Calculated properties

[DFT (r2SCAN)] FeNi2Al3 (space group P4/mmm): ρ_calc = 6.055 g/cc, average nearest-neighbor distance = 2.451 Å, lattice constant a = 2.892 Å, c lattice constant = 8.333 Å, Fe-site bond length averaged over the 14 nearest neighbours = 2.622 Å
[hybrid DFT (HSE06)] BaCdO2 (space group P3121): ρ_calc = 5.926 g/cc, average nearest-neighbor distance = 2.264 Å, lattice constant a = 6.157 Å, c lattice constant = 7.213 Å, Cd-site bond length averaged over the 4 nearest neighbours = 2.197 Å
[DFT (PBEsol)] CoPt6Ni (space group P4/mmm): ρ_calc = 19.10 g/cc, average nearest-neighbor distance = 2.701 Å, lattice constant a = 3.824 Å, c lattice constant = 7.657 Å, Co-site bond length averaged over the 12 nearest neighbours = 2.702 Å
[DFT (r2SCAN)] Sn2CdS3 (space group Cmmm), ordered Amm2 structure: ρ_calc = 5.351 g/cc, average nearest-neighbor distance = 2.794 Å, lattice constant a = 5.708 Å, cell length b = 17.00 Å, c lattice constant = 5.706 Å
[DFT (r2SCAN)] LaIr2In2 (space group I4/mmm): ρ_calc = 11.26 g/cc, average nearest-neighbor distance = 2.796 Å, lattice constant a = 4.549 Å, c lattice constant = 10.73 Å, In-site bond length averaged over the 5 nearest neighbours = 2.649 Å
[DFT (r2SCAN)] NbCoCu4 (space group F-43m), (001) plane strained biaxially by -1.5%: ρ_calc = 9.322 g/cc, average nearest-neighbor distance = 2.440 Å, shortest Nb–X distance (X in the first shell) = 2.727 Å, longest Nb bond length in the first coordination shell = 2.864 Å, εzz (z normal to the (001) plane) = 1.308 %
[r²SCAN+D3(BJ)] VTeS (space group P2/m), magnetic moments reversed on every other (010) plane: ρ_calc = 5.439 g/cc, average nearest-neighbor distance = 2.471 Å
[DFT (r2SCAN)] Bi3O4Cl (space group P4/mmm): ρ_calc = 8.599 g/cc, average nearest-neighbor distance = 2.417 Å, lattice constant a = 3.926 Å, c lattice constant = 9.099 Å, Cl-site bond length averaged over the 20 nearest neighbours = 3.601 Å
[DFT (r2SCAN)] ZrNH (space group P4/nmm): ρ_calc = 5.037 g/cc, average nearest-neighbor distance = 2.212 Å
[DFT (r2SCAN)] BaCrS2O8 (space group R-3): ρ_calc = 4.086 g/cc, average nearest-neighbor distance = 1.652 Å, lattice constant a = 4.930 Å, c lattice constant = 22.09 Å, Cr-site bond length averaged over the 6 nearest neighbours = 2.158 Å
[DFT (r2SCAN)] Ti2Ir3Ru3 (space group P-3m1): ρ_calc = 14.23 g/cc, average nearest-neighbor distance = 2.618 Å, lattice constant a = 5.468 Å, c lattice constant = 8.795 Å, Ti-site bond length averaged over the 12 nearest neighbours = 2.723 Å
[DFT (PBEsol)] PdPtNiSi3 (space group Pmm2): ρ_calc = 8.673 g/cc, average nearest-neighbor distance = 2.359 Å, lattice constant a = 3.133 Å, cell length b = 4.103 Å, c lattice constant = 6.619 Å, Pd-site bond length averaged over the 8 nearest neighbours = 2.578 Å
[DFT (r2SCAN)] LaCoSi2 (space group Cmcm): ρ_calc = 5.896 g/cc, average nearest-neighbor distance = 2.501 Å, lattice constant a = 4.233 Å, cell length b = 16.55 Å, c lattice constant = 4.084 Å, average distance from the Si site to its first coordination shell = 2.351 Å
[DFT (PBEsol)] Rb2Li2ZrS4 (space group C222), C222 order with 50% unlike pairs: ρ_calc = 2.981 g/cc, average nearest-neighbor distance = 2.634 Å
[DFT (r2SCAN)] pyrochlore Lu2V2O7: ρ_calc = 7.675 g/cc, average nearest-neighbor distance = 1.991 Å, lattice constant a = 9.919 Å, V-site bond length averaged over the 6 nearest neighbours = 1.932 Å; vs experiment: a = 9.94 Å (powder XRD)
[DFT (r2SCAN)] ordered Cd0.2Zn0.8Se0.3S0.1Te0.6 (space group Pm): ρ_calc = 5.475 g/cc, average nearest-neighbor distance = 2.538 Å, lattice constant a = 7.334 Å, cell length b = 4.233 Å, c lattice constant = 17.58 Å, cell angle beta (conventional cell) = 97.99 degrees